DFT results

Compound; Space group; Case; Method; Remark; Result; experiment
orthorhombic barium metasilicate; -; Se on the O site (Se_{O}) (site 2 of 3), 1 out of 24; r2SCAN0+SOC; -; "computed largest gap near E_F 6.196 eV; computed HOMO-LUMO energy gap ΔE_HL 6.196 eV"; -
SnSc2MgO6; R3; -; r2SCANh; -; "computed largest gap near E_F 5.510 eV; computed HOMO-LUMO energy gap ΔE_HL 5.510 eV"; -
3R-silver gallate; -; Sb on the Ga site (Sb_{Ga}), 1 out of 7; DD-r2SCANH; -; "computed largest gap near E_F 1.036 eV; computed HOMO-LUMO energy gap ΔE_HL 0.000 eV"; undoped AgGaO2 (α, delafossite, R-3m): band gap = 2.38 eV
GaAl3As4; P3m1; -; HSE06; -; "computed largest gap near E_F 1.918 eV; computed HOMO-LUMO energy gap ΔE_HL 1.918 eV"; Ga0.25Al0.75As (alloy, F-43m): band gap = 2.0 eV (300 K, indirect, Schottky barrier photoresponse)
Al3Ga2AsSb4; P1; P on the Sb site (P_{Sb}) (site 2 of 4), 1 out of 12; HSE06; -; "computed largest gap near E_F 1.142 eV; computed HOMO-LUMO energy gap ΔE_HL 1.142 eV"; -
AlGaIn2Sb4; P-4m2; -; HSEsol; -; "computed largest gap near E_F 0.618 eV; computed HOMO-LUMO energy gap ΔE_HL 0.618 eV"; -
Sb2Se2Te; R3m; Ge on the Te site (Ge_{Te}), 1 out of 7; HSE12; -; "computed largest gap near E_F 0.291 eV; computed HOMO-LUMO energy gap ΔE_HL 0.196 eV"; -
kesterite Cu2ZnGeS4; I-4; Te substituting for Ge, 1 in 5; B1WC; -; "computed largest gap near E_F 1.792 eV; computed HOMO-LUMO energy gap ΔE_HL 1.792 eV"; undoped Cu2ZnGeS4 (I-4): band gap = 2.11 eV (10 K, optical transmission)
InBi3Sb2Te9; -; Sn on the Sb site (Sn_{Sb}) (site 2 of 2) in a sheet, 1 out of 4; PBEsol; -; "computed largest gap near E_F 0.440 eV; computed HOMO-LUMO energy gap ΔE_HL 0.000 eV"; -
TiCsTe2; C2/c; neutral antisite Te on the Ti sublattice (Te_{Ti}), simulation box of 32 atoms; LDA; doubtful; computed largest gap near E_F 0.299 eV; -
GaIn3Sc2N6; P3m1; Hg on the In site (Hg_{In}) (site 1 of 3), 1 out of 9; HSE12; -; "computed largest gap near E_F 1.858 eV; computed HOMO-LUMO energy gap ΔE_HL 0.000 eV; total magnetic moment per cell 1 Bohr magnetons; largest atomic spin magnetic moment 0.163 Bohr magnetons"; -
nickel orthogermanate; Fd-3m; -; evGW0@r2SCAN; -; "computed largest gap near E_F 3.880 eV; computed HOMO-LUMO energy gap ΔE_HL 3.880 eV"; -
ordered Hf0.75Zr0.25O2; Amm2; -; evGW0@r2SCAN; -; "computed largest gap near E_F 6.418 eV; computed HOMO-LUMO energy gap ΔE_HL 6.418 eV"; -
Na2HSI; P21/m; -; r2SCAN; -; "computed largest gap near E_F 4.212 eV; computed HOMO-LUMO energy gap ΔE_HL 4.212 eV"; -
In4Te2SeS; R3m; Al substituting for In (site 1 of 4), 1 in 16; r2SCAN+D3(BJ); -; "computed largest gap near E_F 0.697 eV; computed HOMO-LUMO energy gap ΔE_HL 0.697 eV"; -
In7P6As; P1; Si on the P site (Si_{P}) (site 1 of 3), 1 out of 18; HSE06; doubtful: the k-mesh, or the interpolation on it, may be too coarse; computed largest gap near E_F 1.079 eV; -